First-principles data

Hf4Ru7As6 [Im-3m] | DFT-r2SCAN | average volume per atom: 16 Å^3/atom
GdLu3O6 [Pm, No. 6] | DFT-r2SCAN (remark: without scattering by spins) | aa component of the lattice thermal conductivity tensor at 300 K (BTE with r2SCAN force constants): 4.42 W m-1 K-1 | lattice thermal conductivity along the b axis at 300 K (BTE, r2SCAN): 6.19 W m-1 K-1 | lattice thermal conductivity along the c axis at 300 K (BTE, r2SCAN): 4.41 W m-1 K-1 | Tr(κL)/3 of the isotopically pure material at 300 K (BTE, r2SCAN functional): 5.02 W m-1 K-1 | largest principal value of the r2SCAN BTE lattice thermal conductivity tensor at 300 K: 6.19 W m-1 K-1
Li4Ca3O5 [R-3m, No. 166] | DFT-r2SCAN | computed energy gap: 4.6 eV
InSb2S4Cl [C2/m] | r2SCAN+rVV10 | computed energy gap: 1.8 eV; vs experiment: band gap 1.8 eV (UV-vis diffuse reflectance)
defect chalcopyrite cadmium thioaluminate | r2SCAN, at 300 K with vibrations | r2SCAN volume at 300 K including vibrational effects: 22.93 Å^3/atom; vs experiment: volume 22.82 Å³/atom (diffraction)
BeZnC [F-43m, No. 216] | G0W0 with spin-orbit coupling | computed energy gap: 1.8 eV
B19 MoRh | DFT-r2SCAN | average volume per atom: 14 Å^3/atom
TiRu2Be [Fm-3m, No. 225] | DFT-r2SCAN | formation energy per atom: -0.4 eV per atom
Zr2SiS2 [P4/nmm, No. 129], spin-orbit: if heavy | DFT-r2SCAN | r2SCAN square-wire resistivity ρ (w = 8 nm, T = 300 K, any SOC correction included): 43.1 μΩ·cm
BaAl2(CN2)4 [P2_12_12, No. 18] | DFT-r2SCAN | average volume per atom: 13 Å^3/atom
Mg2Ga4Sn [I4/mmm, No. 139] | DFT-r2SCAN | hyperbolic window width ΔE: 0.00 eV | chroma in the L*a*b* color space: 3 | CIELAB L*: 87 | CIELAB a*: 0.00 | yellowness (b*): -3 | smallest principal plasma frequency ħω_p: 2.99 eV
(001) Hf2ZrTcO surface [P4/mmm, No. 123] | DFT-PBEsol | surface energy σ: 1.5 J/m^2
CaNb2O4 [Pbcm, No. 57] | DFT-HSE06 | formation energy per atom: -2.8 eV per atom
PbBiAsS [R3m, No. 160] | DFT-HSE06 | computed minimum direct energy gap: 0.77 eV
HfTa4As5 [I4_1, No. 80] | r2SCAN+rVV10 | average volume per atom: 18 Å^3/atom
Pt7Se8 [P-3m1, No. 164] | rev-vdW-DF2 | average volume per atom: 20 Å^3/atom